{"compound": "Ga5NPAs3", "space_group": "Cm", "system": "at a pressure of 4 GPa", "method": "hybrid DFT (HSE06)", "calculated smallest direct gap [eV]": 0.853}
{"compound": "Ga3Se2S", "space_group": "P3m1", "system": "at a pressure of 8 GPa", "method": "PBE0-1/3", "calculated smallest direct gap [eV]": 3.371}
{"compound": "Rb2SBr4", "space_group": "I4/mmm", "method": "PBEsol+D3", "calculated smallest direct gap [eV]": 1.748}
{"compound": "MgCu2SiS4", "space_group": "Pmn2_1", "system": "biaxial ε∥ = -0.5%, (001) plane", "experiment": "unstrained MgCu2SiS4 (orthorhombic, Pmn21): band gap = 3.2 eV", "method": "DFT (r2SCAN)", "calculated smallest direct gap [eV]": 2.279}
{"compound": "Zn3AsCl3", "space_group": "Pm", "method": "DD-RSH-CAM", "calculated smallest direct gap [eV]": 2.980}
{"compound": "C6H11NO5", "space_group": "P1", "system": "at a pressure of 2 GPa", "method": "rVV10", "calculated smallest direct gap [eV]": 4.672}
{"compound": "RbKCuP", "space_group": "P2_1/m", "method": "DFT (LDA)", "calculated smallest direct gap [eV]": 1.066}
{"compound": "C2N2O6S2", "space_group": "C2/c", "system": "at a pressure of 3 GPa", "method": "r2SCAN+D3(BJ)", "calculated smallest direct gap [eV]": 4.127}
{"compound": "C10H12N2Te4", "space_group": "P-1", "method": "DFT (LDA)", "calculated smallest direct gap [eV]": 1.669}
{"compound": "CH3SiNO", "space_group": "Pnma", "method": "HSE06+D3(BJ)", "calculated smallest direct gap [eV]": 7.178, "hole mass (harmonic mean over directions) [m_e]": 2.480}
{"compound": "Li2TeCl6", "space_group": "P-31m", "method": "r2SCAN+D3(BJ)", "calculated smallest direct gap [eV]": 2.930}
{"compound": "AsOF", "space_group": "P21", "system": "started as P1", "method": "rev-vdW-DF2", "calculated smallest direct gap [eV]": 4.301}
{"compound": "Pb3Cd2S5", "space_group": "I4/mmm", "system": "biaxial ε∥ = -0.75%, (100) plane", "method": "hybrid DFT (HSE06)", "calculated smallest direct gap [eV]": 1.159, "hole mass (harmonic mean over directions) [m_e]": 0.254, "energy relative to the unstrained cell [meV/atom]": 0.967, "mean in-plane stress, positive in tension [GPa]": -0.859}
{"compound": "Li3AsO4", "space_group": "P-43n", "system": "biaxial ε∥ = -1.5%, (001) plane", "method": "LAK", "calculated smallest direct gap [eV]": 5.168}
{"compound": "N-Nb2O5", "system": "biaxial ε∥ = -2%, (001) plane", "experiment": "unstrained Nb2O5 (orthorhombic, Pbam): band gap = 3.5 eV", "method": "HISS", "calculated smallest direct gap [eV]": 4.492, "energy relative to the unstrained cell [meV/atom]": 16.04, "mean in-plane stress, positive in tension [GPa]": -9.339}
{"compound": "SrBi2S4", "space_group": "R-3m", "method": "DFT (LDA)", "calculated smallest direct gap [eV]": 0.956}
{"compound": "MgCdZn2TeSe3", "space_group": "Pm", "method": "hybrid DFT (HSE06)", "calculated smallest direct gap [eV]": 1.303}
{"compound": "C5H4N2O3Se2", "space_group": "P-1", "system": "at 1.5 GPa", "method": "optB86b-vdW", "calculated smallest direct gap [eV]": 2.223}
{"compound": "Sr2LuO3F", "space_group": "P4/nmm", "method": "CAM-B3LYP", "calculated smallest direct gap [eV]": 7.600}
{"compound": "CdZrO3", "space_group": "Pnma", "system": "at a pressure of 5 GPa", "method": "DD-RSH-CAM", "calculated smallest direct gap [eV]": 5.107}
{"compound": "B1 YN", "system": "-0.75% [001] uniaxial strain", "experiment": "unstrained YN (Fm-3m): smallest direct gap = 1.45 eV (powder, optical absorption edge)", "method": "hybrid DFT (HSE06)", "calculated smallest direct gap [eV]": 1.506, "energy relative to the unstrained cell [meV/atom]": 0.778, "uniaxial stress, positive in tension [GPa]": -2.331}
{"compound": "MgZn3STe3", "space_group": "Amm2", "system": "+2% uniaxial strain along [100]", "method": "GW (G0W0@PBE)", "calculated smallest direct gap [eV]": 1.333}
{"compound": "BeCu2SnS4", "space_group": "I-42m", "method": "B3LYP", "calculated smallest direct gap [eV]": 1.469}
{"compound": "H2AlCl5", "space_group": "P1", "method": "RS-DDH", "calculated smallest direct gap [eV]": 9.030}
{"compound": "Pb3HgSnS5", "space_group": "R3m", "method": "r2SCANh", "calculated smallest direct gap [eV]": 0.875}
{"compound": "SNF", "space_group": "P-42_1c", "system": "at a pressure of 3 GPa", "method": "r2SCANh", "calculated smallest direct gap [eV]": 4.780, "median energy of the optical transitions [eV]": 9.910}
{"compound": "In3GaPAs3", "space_group": "Cm", "system": "biaxial ε∥ = -1%, (001) plane", "method": "evGW@r2SCAN", "calculated smallest direct gap [eV]": 0.722}
{"compound": "Ba3TiO5", "space_group": "P-43m", "method": "hybrid DFT (HSE06)", "calculated smallest direct gap [eV]": 3.645, "shear modulus (Hill average) [GPa]": 21.34, "Young's modulus (Hill average) [GPa]": 58.41, "elastic constant C11 [GPa]": 96.31, "elastic constant C12 [GPa]": 63.19, "elastic constant C44 [GPa]": 25.28}
{"compound": "CuAu-type CuInS2", "experiment": "CuInS2 (chalcopyrite, I-42d): band gap = 1.5 eV (298 K)", "method": "MGGAC", "calculated smallest direct gap [eV]": 0.620}
{"compound": "GeS2", "space_group": "Fd-3m", "method": "LDA (VWN)", "calculated smallest direct gap [eV]": 0.426}
{"compound": "BaAl2TiO6", "space_group": "R-3", "method": "hybrid DFT (HSE06)", "calculated smallest direct gap [eV]": 5.140}
{"compound": "famatinite-type In3GaAs4", "space_group": "I-42m", "system": "-3% [001] uniaxial strain", "experiment": "unstrained In3GaAs4 (alloy, F-43m): band gap = 0.57 eV (13 K, photoluminescence)", "method": "CAM-B3LYP", "calculated smallest direct gap [eV]": 2.528}